Simulation summary

AlInN₂ (space group P3m1) ((0001) biaxial strain, ε = +0.8%) was studied in DFT (PBEsol), where its K0 equals 155 GPa. Ru₂TiV (space group Fm-3m) was studied in DFT (PBEsol), where its K0 equals 254 GPa. fcc Ag (external pressure of 9 GPa) was studied in DFT (PBE), where its K0 equals 141 GPa. Experimentally, Ag (cubic, Fm-3m) at ambient pressure has a bulk modulus of 102 GPa (298 K, adiabatic). Within MACE-MPA-0 (machine-learned potential), CS₃Zn (space group R-3c) is found to have a K0 of 60 GPa. Within DFT (PBEsol), C₂TaTi (space group R-3m) is found to have a K0 of 302 GPa. Within DFT-LDA, rock-salt ClCs is found to have a K0 of 20 GPa. As measured, ClCs (Pm-3m) has a bulk modulus of 18.2 GPa (295 K, average of room-temperature measurements in Landolt-Börnstein). TiWAlC (space group P-6m2) was studied in PET-OMAD-S (machine-learned potential), where its K0 equals 169 GPa. Al₂As₂InP (space group I-4m2) was studied in GFN1-xTB (tight binding), where its K0 equals 65 GPa. Within PBEsol+D3(BJ), AsCsSn (space group P6₃mc) is found to have a K0 of 31 GPa. AgCuSn₂ (space group P-3m1) was studied in r2SCAN meta-GGA, where its K0 equals 74 GPa. Within DFT (PBEsol), AlN₂W (space group P3m1) is found to have a K0 of 253 GPa. W2AlN (space group P63/mmc) was studied in DFT (PBEsol), where its K0 equals 271 GPa. CoCuAl3 (space group P3m1) was studied in SevenNet-0 (machine-learned potential), where its K0 equals 121 GPa. rock-salt CaSe (space group Fm-3m) was studied in DFT-LDA, where its K0 equals 58 GPa. Experimentally, it has a bulk modulus of 51 GPa (equation of state). Within PET-OMAD-S (machine-learned potential), Ca₄O₃Se (space group Pm-3m) is found to have a K0 of 81 GPa. Within DFT (PBEsol), VNb2CN2 (space group I4/mmm) is found to have a K0 of 259 GPa. Cd2BeSeTe2 (space group I-4m2) was studied in PET-OMat-S (machine-learned potential), where its K0 equals 44 GPa. InN (space group F-43m) was studied in DFT (PBEsol), where its K0 equals 135 GPa. In experiments on InN (wurtzite, P63mc), the bulk modulus is 125.5 GPa (X-ray diffraction). SrAlGeH (space group P3m1) (+1% biaxial strain in the (0001) plane) was studied in DFT (PBEsol), where its K0 equals 49 GPa. Cl₂KRb (space group P4/mmm) was studied in DFT (PBE), where its K0 equals 15 GPa. In experiments on K0.5Rb0.5Cl (alloy, rock salt, Fm-3m), the bulk modulus is 16.9 GPa (300 K, adiabatic, from single-crystal constants, resonance). GaAl2PSb2 (space group Cm) was studied in DFT (PBEsol), where its K0 equals 62 GPa. Within MACE-MPA-0 (machine-learned potential), zinc-blende CdS (space group F-43m) is found to have a K0 of 51 GPa. In experiments on CdS (wurtzite, P63mc), the bulk modulus is 62 GPa (298 K). Within PET-OMat-S (machine-learned potential), CNbV (space group P3m1) is found to have a K0 of 207 GPa. Within DFT-LDA, rock-salt ClK (external pressure of 8 GPa) is found to have a K0 of 61 GPa. In the lab, ClK (rocksalt, Fm-3m) at ambient pressure shows a bulk modulus of 17.4 GPa (293 K).